DFT results

* Hf3P2S3 (P-62m), -4.5% biaxial strain in the (0001) plane, other dimensions held: DFT-PBE calculated bandgap energy 0.00 eV
* nickel chloride, sheet: hybrid DFT (HSE06) calculated bandgap energy 4.13 eV
* Pb3Hf2ZrO9 (P4/mmm): DFT (r2SCAN) (remark: doubtful) hole eff. mass (directional harmonic avg.) 1.676 m_0
* CrNbN2 (Fd-3m): DFT (r2SCAN) (remark: doubtful: it includes the strain energy of another functional's geometry) energy relative to the P4/mmm ordering 5.632 meV per atom
* ZrMoS4 (P-6m2, #187): GFN1-xTB (tight binding) (remark: doubtful: it relaxed to a cell whose proportions differ from the given one's by over 8%; without LO-TO splitting) highest-frequency Γ mode without LO–TO splitting 366 1/cm
* Rb2Sn2O5 (P4/mmm): DFT-PBEsol enthalpy of formation -1.55 eV atom⁻¹
* TaMo2CrN4 (P-6m2, #187): MACE-MPA-0 (machine-learned potential) bulk elastic modulus 370 GPa
* umangite (Cu3Se2): DFT-PBEsol enthalpy of formation -0.14 eV atom⁻¹; vs expt.: formation enthalpy = -94.6 kJ/mol, or -0.1961 eV/atom (powder, 298.15 K, EMF)
* GeSi2 (Imm2, #44): DFT (r2SCAN) (remark: without LO-TO splitting) highest-frequency Γ mode without LO–TO splitting 487 1/cm
* GeSc2Se2Te2 (R-3m, #166): MACE-MPA-0 (machine-learned potential) (remark: doubtful: it includes the strain energy of another functional's geometry) enthalpy of formation -0.36 eV atom⁻¹
* CdZn3S3Se (Pm, #6), +1.5% (001) biaxial strain: HSE06@PBE calculated bandgap energy 2.62 eV
* zirconium disulfide (P-3m1, #164): PBE+D3(BJ) G_VRH 27.74 GPa, modulus of elasticity (Hill average) 67.36 GPa, c11 136.9 GPa, c12 26.48 GPa, c13 8.84 GPa
* anatase TiO2 (I41/amd): HSEsol calculated minimum direct band gap 3.860 eV; vs expt.: smallest direct gap = 3.5 eV (anatase)
* SnGe3SSe3 (R3m): SevenNet-0 (machine-learned potential) (remark: doubtful: it relaxed to a cell whose proportions differ from the given one's by over 8%) cell volume per atom 25.9 A^3/atom
* Se (P3121): DFT (LDA) hole eff. mass (directional harmonic avg.) 0.223 m_0; vs expt.: hole mass = 1.4 m_e (trigonal, density-of-states)
* Fe2Mo (P63/mmc, #194), under uniaxial strain of -1% in the [11-20] direction: DFT-PBE (remark: doubtful) cell volume per atom 12.2 A^3/atom
* C15 SrAl2: DFT-PBEsol (remark: without LO-TO splitting) highest-frequency Γ mode without LO–TO splitting 303 1/cm
* In2PAs (Pmn21, #31): DFT (r2SCAN) G_VRH 31.60 GPa, modulus of elasticity (Hill average) 81.21 GPa, ν_VRH 0.285, Vickers hardness H_V from an empirical formula 4.772 GPa, v_L (polycrystal) 4.519 km/s
* InBeP (P4/nmm, #129): DFT-PBE lowest zone-center optical phonon frequency (negative if imaginary) 32.69 1/cm
* gallium selenide, sheet: PBE+D3 mean in-plane stiffness (2D Young's modulus) 67.40 N/m
* W7Co (Im-3m, #229): DFT-PBE enthalpy of formation 0.11 eV atom⁻¹
* PtGe3Se3Te (P4/mmm, #123), uniaxial ε_[110] = +2%, ε_⊥ = 0: DFT-PBEsol ΔE vs. the undeformed cell 2.964 meV per atom, σ_uniaxial (tensile > 0) 2.467 GPa
* Pb2SbTaO6 (Pmm2, #25): DFT-PBE hole eff. mass (directional harmonic avg.) 1.176 m_0
* SnSiO4 (Cmmm, #65), +0.5% (010) biaxial strain: DFT-PBEsol hole eff. mass (directional harmonic avg.) 1.340 m_0